We ran r²SCAN on Mn substituting for Ti (MnTi) in orthorhombic HfTiGe2Si2 (#22) (1 out of 6) and found that its cell length a is 4.999 angstrom, its b is 8.605 angstrom, its unit-cell edge length c is 8.842 angstrom, its average of the 10 shortest interatomic distances from the doping site is 2.802 angstrom and its volumetric strain based on volume per atom is -0.276 %.

When monoclinic GaAl3 (#12) is calculated with GGA-PBE, the cell length a is 9.604 angstrom, the b is 2.863 angstrom and the unit-cell edge length c is 5.011 angstrom.

We ran GGA-PBEsol on a film, in (100) orientation, of Fe4Co (slab thickness ca. 11 Å, Miller indices {211} referred to the underlying cubic lattice) and found that its cell length a is 2.429 angstrom, its b is 3.956 angstrom, its average nearest-neighbor distance is 2.379 angstrom and its z_max − z_min of the atomic positions is 10.16 angstrom.

When Zr substituting for Ti (ZrTi) (next to 1 C and 5 N) in monoclinic Hf3Ti3C2N4 (#8) (1 out of 9) is calculated with r²SCAN, the cell length a is 10.45 angstrom, the b is 3.147 angstrom, the unit-cell edge length c is 8.928 angstrom, the average of the 6 shortest interatomic distances from the doping site is 2.256 angstrom and the volumetric strain based on volume per atom is 1.307 %.

When substitutional Bi (BiSi) in rhombohedral Si (#166) (biaxial ε∥ = +1% on (111), doping level 1/32) is calculated with GGA-PBEsol, the cell length a is 3.879 angstrom, the unit-cell edge length c is 9.448 angstrom, the average of the 4 shortest interatomic distances from the doping site is 2.643 angstrom and the volumetric strain based on volume per atom is 0.770 %.

When Ge substituting for In (GeIn) (site 4 of 5) in monoclinic In5GaAl2N8 (#8) (Ge doping level: 20%) is calculated with r²SCAN, the cell length a is 22.61 angstrom, the b is 3.367 angstrom, the unit-cell edge length c is 5.791 angstrom, the average of the 4 shortest interatomic distances from the doping site is 1.971 angstrom and the volumetric strain based on volume per atom is -2.323 %.

We ran r²SCAN on orthorhombic Sc3InAlN5 (#44) and found that its cell length a is 3.140 angstrom, its b is 4.501 angstrom, its unit-cell edge length c is 15.76 angstrom, its ρ_calc is 5.173 g/cm³, its average nearest-neighbor distance is 2.182 angstrom and its shortest interatomic contact is 2.081 angstrom.

We ran GGA-PBEsol on Co substituting for Ni (CoNi) in L12 Ni3Si (1 out of 24) and found that its cell length a is 3.460 angstrom, its average of the 12 shortest interatomic distances from the doping site is 2.441 angstrom and its volumetric strain based on volume per atom is -0.109 %.

When Zn substituting for Ga in In3GaP4 (P-43m) (1 in 4) is calculated with r²SCAN, the cell length a is 5.787 angstrom, the average of the 4 shortest interatomic distances from the doping site is 2.394 angstrom and the volumetric strain based on volume per atom is -0.181 %.

We ran GGA-PBEsol on As substituting for Se (AsSe) (next to 3 Sn) in a sheet of TiSn2Se6 (1 out of 18) and found that its cell length a is 3.660 angstrom, its b is 19.56 angstrom, its z_max − z_min of the atomic positions is 3.415 angstrom, its average of the 3 shortest interatomic distances from the doping site is 2.681 angstrom and its ΔA_atom/A_atom is -0.621 %.

We ran GGA-PBEsol on Fe substituting for Si (FeSi) (site 1 of 2) in monoclinic HfSiO4 (#4) (1 out of 4) and found that its cell length a is 8.221 angstrom, its b is 8.117 angstrom, its unit-cell edge length c is 7.768 angstrom, its average of the 4 shortest interatomic distances from the doping site is 1.764 angstrom and its volumetric strain based on volume per atom is 3.744 %.

When hexagonal RbF (#194) is calculated with GGA-PBE, the cell length a is 4.807 angstrom and the unit-cell edge length c is 5.700 angstrom.

When Sn substituting for Bi (SnBi) in tetragonal Al5Sb4Bi (#119) (1 out of 5) is calculated with GGA-PBE, the cell length a is 4.420 angstrom, the unit-cell edge length c is 31.37 angstrom, the average of the 4 shortest interatomic distances from the doping site is 2.663 angstrom and the volumetric strain based on volume per atom is -0.255 %.

When Sn substituting for Sb (SnSb) (next to 2 Al and 2 Ga) in tetragonal GaAl3Sb4 (#115) (1 out of 16) is calculated with LDA, the cell length a is 4.310 angstrom, the unit-cell edge length c is 12.30 angstrom, the average of the 4 shortest interatomic distances from the doping site is 2.617 angstrom and the volumetric strain based on volume per atom is -0.010 %.

When S substituting for I (SI) in cubic Cs2SnI6 (#225) (1 out of 24) is calculated with GGA-PBE, the cell length a is 12.00 angstrom, the mean separation between the doped site and its nearest neighbour (NN) is 2.430 angstrom and the volumetric strain based on volume per atom is -1.151 %.

We ran GGA-PBEsol on trigonal LaYO3 (#164) and found that its cell length a is 3.776 angstrom and its unit-cell edge length c is 11.82 angstrom.

When Se substituting for S (SeS) in hexagonal ZnS (1 out of 18) is calculated with GGA-PBE, the cell length a is 3.863 angstrom, the unit-cell edge length c is 6.334 angstrom, the average of the 4 shortest interatomic distances from the doping site is 2.455 angstrom and the volumetric strain based on volume per atom is 0.878 %.

When B substituting for Si (BSi) (next to 4 Si) in monoclinic GeSi3 (#10) (1 out of 24) is calculated with GGA-PBEsol, the cell length a is 6.354 angstrom, the b is 3.828 angstrom, the unit-cell edge length c is 6.613 angstrom, the average of the 4 shortest interatomic distances from the doping site is 2.062 angstrom and the volumetric strain based on volume per atom is -3.028 %.

We ran GGA-PBEsol on C substituting for As (site 3 of 3) in Ga4Al3As6Sb (I-4m2) (16.7% C) and found that its cell length a is 3.916 angstrom, its unit-cell edge length c is 39.52 angstrom, its average of the 4 shortest interatomic distances from the doping site is 2.122 angstrom and its volumetric strain based on volume per atom is -8.551 %.

When orthorhombic W2GeSi3 (#38) is calculated with GGA-PBE, the cell length a is 4.608 angstrom, the b is 4.609 angstrom, the unit-cell edge length c is 7.969 angstrom, the ρ_calc is 10.29 g/cm³, the average nearest-neighbor distance is 2.627 angstrom and the shortest interatomic contact is 2.604 angstrom.

We ran GGA-PBEsol on Sb substituting for Si (SbSi) in orthorhombic Si2N2O (#36) (1 out of 12) and found that its cell length a is 9.089 angstrom, its b is 5.545 angstrom, its unit-cell edge length c is 4.913 angstrom, its average of the 4 shortest interatomic distances from the doping site is 2.039 angstrom and its volumetric strain based on volume per atom is 3.061 %.

We ran GGA-PBEsol on orthorhombic SnGeO4 (#31) and found that its cell length a is 3.059 angstrom, its b is 9.232 angstrom and its unit-cell edge length c is 4.578 angstrom.

We ran LDA on hexagonal LaY (#187) and found that its cell length a is 3.553 angstrom, its unit-cell edge length c is 5.727 angstrom, its ρ_calc is 6.043 g/cm³, its average nearest-neighbor distance is 3.522 angstrom and its shortest interatomic contact is 3.522 angstrom.

We ran GGA-PBE on hexagonal SnSiC2 (#186) and found that its cell length a is 3.346 angstrom, its unit-cell edge length c is 11.01 angstrom, its ρ_calc is 5.313 g/cm³, its average nearest-neighbor distance is 1.963 angstrom and its shortest interatomic contact is 1.862 angstrom.

We ran GGA-PBEsol on orthorhombic GaAl3As4 (#38) and found that its cell length a is 4.025 angstrom, its b is 8.043 angstrom and its unit-cell edge length c is 11.36 angstrom.

We ran GGA-PBE on monoclinic HfSn3O8 (#10) and found that its cell length a is 4.846 angstrom, its b is 3.233 angstrom and its unit-cell edge length c is 9.688 angstrom.

When tetragonal Zr2Ga (#140) is calculated with GGA-PBEsol, the cell length a is 6.623 angstrom and the unit-cell edge length c is 5.399 angstrom. Experimentally, it has a = 6.708, c = 5.437 Å (diffraction).

We ran GGA-PBEsol on Ga2Al2As3Sb (C2) and found that its cell length a is 12.91 angstrom, its b is 5.796 angstrom and its unit-cell edge length c is 5.797 angstrom.

We ran GGA-PBEsol on Li substituting for Cd (LiCd) in hexagonal NaCdP (#186) (1 out of 8) and found that its cell length a is 4.291 angstrom, its unit-cell edge length c is 9.325 angstrom, its average of the 3 shortest interatomic distances from the doping site is 2.446 angstrom and its volumetric strain based on volume per atom is -1.311 %.

We ran PBE+D3(BJ) on As substituting for Se (AsSe) (site 3 of 3) in trigonal Hf2Se3Te (#156) (1 out of 12) and found that its cell length a is 3.740 angstrom, its unit-cell edge length c is 12.33 angstrom, its average of the 3 shortest interatomic distances from the doping site is 2.644 angstrom and its volumetric strain based on volume per atom is -1.395 %.

When orthorhombic TiVO4 (#65) is calculated with LDA, the cell length a is 6.375 angstrom, the b is 6.436 angstrom and the unit-cell edge length c is 2.849 angstrom.

When P substituting for C (PC) in zinc-blende GeC (P doping level: 6.25%) is calculated with r²SCAN, the cell length a is 4.624 angstrom, the average of the 4 shortest interatomic distances from the doping site is 2.267 angstrom and the volumetric strain based on volume per atom is 3.535 %.